Simulation summary

Calculations on Mg₄CdS₅ (I4̄m2) with DFT-PBEsol yield a mean long-wavelength refractive index of 2.114 and a birefringence (n_e − n_o) of -0.012. Calculations on SnPbGe₂Te₆ (P312) with optB86b-vdW yield a ΔE_f of -0.14 eV per atom. Calculations on MgZn₃Ge₂O₈ (R3̄m) with HLE16 yield an average electronic part of the relative permittivity of 3.354, a mean long-wavelength refractive index of 1.831 and a birefringence (n_e − n_o) of 0.018. Calculations on AuAgIn₃Sn (Pmm2) (P = 1.5 GPa) with PET-MAD-S 1.6 (machine-learned potential) yield an atomic volume of 23.7 Å³/atom. In the lab, LiBeSb (P63mc) shows a = 4.15, c = 6.74 Å (experimental value quoted from the ICSD). With DFT (r2SCAN), we obtain for LiBeSb (P6₃mc) a unit-cell edge length a of 4.170 angstrom, a c-axis lattice parameter of 6.779 angstrom, a ρ of 4.480 g/cm³ and a nearest-neighbor distance averaged over all atoms of 2.563 angstrom. Calculations on Mg2LaNbO6 (I4/m) with DFT-PBEsol yield an electron effective mass m* of 0.33 mₑ. With r²SCAN-L, we obtain for MoNb₂S₆ (R3̄) a density of states within about 0.2 eV of the Fermi energy of 0.598 states/eV per atom. With DFT (LDA), we obtain for Sr₃PbO₄ (Amm2) (remark: without LO-TO splitting) an ω_max(Γ) of 305 1/cm. Calculations on PdCuIn₂ (Fm3̄m) with MACE-MPA-0 (machine-learned potential) yield a G_H of 12.94 GPa, a Hill-averaged Young's modulus of 37.11 GPa, an elastic stiffness c11 of 97.68 GPa, an elastic stiffness c12 of 90.40 GPa, an elastic stiffness c44 of 28.02 GPa and a Poisson's ratio (Hill) of 0.433. Calculations on RhAlCl6 (C2) with vdW-DF3-opt2 (remark: doubtful) yield an orientationally averaged effective hole mass (harmonic average) of 2.652 mₑ. With DFT (LDA), we obtain for TiCu2Al (Fm-3m) a ΔE_f of -0.34 eV per atom. Calculations on B₂NP (P4̄m2) (+1.2% (110) biaxial strain) with DFT-PBEsol yield a strain energy of 4.023 meV atom⁻¹ and a mean in-plane stress σ_∥ (positive = tensile) of 6.290 GPa. With DFT-PBEsol, we obtain for TeSeO₆ (R3̄) (+2.4% [0001] uniaxial strain, lateral dimensions fixed) (remark: without LO-TO splitting) an ω_max(Γ) of 708 1/cm. Calculations on GeSiC₂ (R3m) (P = 10 GPa) with DFT (r2SCAN) yield a calculated band gap of 0.47 eV. Calculations on CaScSeS (R3m) with PET-MAD-S 1.6 (machine-learned potential) yield a lowest optical-branch frequency at the BZ center (negative for an imaginary mode) of 172.1 1/cm. With DFT (r2SCAN), we obtain for LiNbO3-type ZnSnO₃ (+3% uniaxial strain parallel to [11̄00]) (remark: without LO-TO splitting) an ω_max(Γ) of 690 1/cm.